BaAu2O4 (I41/a): calculated and measured properties

Volume: calculated: rev-vdW-DF2 15.37 Å³/atom; HISS+SOC 15.07 Å³/atom; BEEF-vdW 16.08 Å³/atom; r2SCAN+D3(BJ)-ATM 15.24 Å³/atom; PBE+D3 15.98 Å³/atom; WC 15.13 Å³/atom; SevenNet-l3i5 (machine-learned potential) 16.12 Å³/atom; PBE 15.83 Å³/atom; HSE06 15.3 Å³/atom; PBEsol 15.06 Å³/atom; r2SCAN+D3(BJ) 15.17 Å³/atom; r²SCAN 15.37 Å³/atom; r2SCAN+rVV10 15.11 Å³/atom; PW91 15.73 Å³/atom | experiment: 15.14 Å³/atom (diffraction)
Lattice constant a: calculated: r²SCAN 6.473 Å; LDA 6.355 Å; PBE 6.574 Å | experiment: 6.43 Å (diffraction)
Lattice constant c: calculated: PBE 10.35 Å; LDA 10.2 Å; r²SCAN 10.27 Å | experiment: 10.251 Å (diffraction)